First-principles data

crystal; space group; case; theory; remark; result; experiment
ordered MoS0.5Se1.5; P-3m1, trigonal; -1.6% (0001) biaxial strain; PET-OMat-S+D3(BJ) (machine-learned potential); -; volume 18.7 Å³/atom; -
hexagonal diamond Si; -; -0.75% (0001) biaxial strain; SCC-DFTB (tight binding); without LO-TO splitting; highest zone-center phonon 512 cm-1; unstrained Si (4-layer polytype, P63/mmc): highest zone-centre phonon = 516 cm⁻¹ (powder, Raman at room temperature)
ordered InTe0.375Se0.375S0.25; P3m1, trigonal; uniaxial [1-100] strain of +1.2%; PBE+D3(BJ); -; volume 31.0 Å³/atom; -
SrAg2Si2; I4/mmm, tetragonal; P = 3 GPa; DFT (PBE); -; change in volume -3.747 %; -
Sb6SeTe8; Cm, monoclinic; +2.4% [010]/[001] shear strain; PET-OMat-S+D3(BJ) (machine-learned potential); -; "energy relative to the unstrained cell 1.864 meV/atom; shear stress 0.797 GPa"; -
Au2HgInSn; P-6m2, hexagonal; -; MACE-MPA-0 (machine-learned potential); -; bulk modulus 55 GPa; -
ordered In0.25Ga0.75P0.75Sb0.25; Pmm2, orthorhombic; -; PET-OMat-S (machine-learned potential); -; "shear modulus (Hill average) 34.21 GPa; Young's modulus (Hill average) 86.06 GPa; Poisson's ratio (Hill average) 0.258; Vickers hardness (empirical estimate) 5.165 GPa; longitudinal speed of sound in a polycrystal 4.758 km/s; transverse speed of sound in a polycrystal 2.717 km/s"; -
Ba2ZnSb2; Ibam, orthorhombic; +0.5% (001) biaxial strain; PET-MAD-S 1.6 (machine-learned potential); -; "energy relative to the unstrained cell 0.397 meV/atom; mean in-plane stress, positive in tension 0.350 GPa"; -
Ba2TiVS6; P-3m1, trigonal; -; DFT-LDA; -; calculated band gap 0.00 eV; -
IrCu; R-3m; started as C2/m; PET-OMat-S (machine-learned potential); -; formation energy 0.09 eV/atom; -
Ca4MnFe8O17; C2, monoclinic; -; PBE+U; -; volume 12.2 Å³/atom; -
Ba2SrTi3O9; P4/mmm, tetragonal; uniaxial [001] strain of +1%; DFT (PBEsol); -; calculated smallest direct gap 1.907 eV; -
ScAlO3; R3c, rhombohedral; uniaxial [1-100] strain of +2%; SCAN; -; hole mass (harmonic mean over directions) 1.070 m_e; -
wurtzite AlP; P6_3mc, hexagonal; -; CHGNet 0.3.0 (machine-learned potential); -; "elastic constant C44 8.05 GPa; Poisson's ratio (Hill average) 0.451; Vickers hardness (empirical estimate) 1.249 GPa; longitudinal speed of sound in a polycrystal 6.351 km/s; transverse speed of sound in a polycrystal 1.896 km/s; elastic Debye temperature 233.5 K"; "AlP (F-43m): Debye temperature = 687 K (300 K); AlP (zincblende, F-43m): Knoop hardness = 500 kgf/mm²"
Pb2ZrSnO6; Pmm2; -; SevenNet-0 (machine-learned potential); -; lowest optical phonon at the zone centre (negative if imaginary) -77.40 cm⁻¹; -
Ba2SrO3; P-3m1, trigonal; P = 2 GPa; PW91; -; volume 19.8 Å³/atom; -
CoPt3Sn4; R3m; -; WC; -; density of states at the Fermi level 0.510 states/eV per atom; -
ordered Cd0.5Zn0.5In2O4; F-43m, cubic; -; DFT-LDA; -; calculated smallest direct gap 1.118 eV; -
Co3Si; P6_3/mmc, hexagonal; magnetic ordering: ferromagnetic; DFT (PBEsol); -; volume 10.3 Å³/atom; -
C15 TaCo2; Fd-3m; -; DFT-LDA; -; largest spin moment on one atom 0.142 μB; -
RbCrNb2O7; Pmc2_1, orthorhombic; -; PBE+U; -; largest spin moment on one atom 3.010 μB; -
HfZrNbS6; P3m1; -; PBE+D3(BJ); -; "lattice constant a 3.520 Å; lattice constant c 17.17 Å; density 5.002 g/cm³; mean distance to the nearest neighbour 2.520 Å; shortest distance from Hf to its first shell of neighbours 2.519 Å; longest distance from Hf to its first shell of neighbours 2.521 Å"; -
Mg4Ni6O13; Fmm2, orthorhombic; -; PBE+U; -; largest spin moment on one atom 2.070 μB; -
Pt6InBi; P4/mmm; +1.5% uniaxial strain along [001]; r2SCAN meta-GGA; -; density of states within about 0.2 eV of the Fermi level 0.380 states/eV per atom; -